Computed values

[MACE-MPA-0 (machine-learned potential)] Ba3MgTa2S9 (P-3m1): V/N = 24 Å3/atom
[mBEEF] Fr2CuBr5 (P4/mmm): V/N = 41 Å3/atom
[PET-OMat-S (machine-learned potential)] CoNi3Ge2 (P3m1): V/N = 12 Å3/atom
[DFT-r2SCAN] V3As2 (P4/m) (remark: doubtful): V/N = 15 Å3/atom; vs experiment: volume 14.78 Å³/atom (diffraction)
[GFN1-xTB (tight binding)] Pb4Se3Te (Cm) (remark: doubtful: the cells may differ in a second way, such as a distortion that only some of them made, so their differences needn't come from the stated change): V/N = 28 Å3/atom
[DFT-PBEsol] Ga2AlN3 (P3m1), -2% biaxial strain in the (0001) plane: V/N = 11 Å3/atom
[DFT-r2SCAN] PdSn4 (Ccce), +2% uniaxial strain along [100]: V/N = 24 Å3/atom; vs experiment: unstrained PdSn4 (Ccce): volume 23.55 Å³/atom (diffraction)
[DFT (LDA)] La2CdS4 (Fd-3m): V/N = 28 Å3/atom
[DFT-r2SCAN] AgAlSe2 (silver aluminum selenide) (Amm2): V/N = 25 Å3/atom; vs experiment: AgAlSe2 (I-42d): volume 23.83 Å³/atom (diffraction)
[PET-OMat-S+D3(BJ) (machine-learned potential)] C20H16Br2 (P-1): V/N = 10 Å3/atom; vs experiment: volume 10.60 Å³/atom (133 K, diffraction)
[DFT-HSE06] Rh2NiCu2Al5 (Cm): V/N = 14 Å3/atom
[PET-MAD-S 1.6 (machine-learned potential)] Ag2ZnBr4 (Aem2): V/N = 30 Å3/atom
[rev-vdW-DF2] Pb2SeTe (Pmn2_1): V/N = 32 Å3/atom
[r2SCAN+rVV10] β-germanium disulfide: V/N = 26 Å3/atom; vs experiment: volume 25.78 Å³/atom (diffraction)
[DFT-r2SCAN] Al3NAs2 (P-3m1): V/N = 15 Å3/atom
[DFT-r2SCAN] Ca2Cu2ZnO2S2 (I4/mmm), +1.5% biaxial strain in the (100) plane: V/N = 15 Å3/atom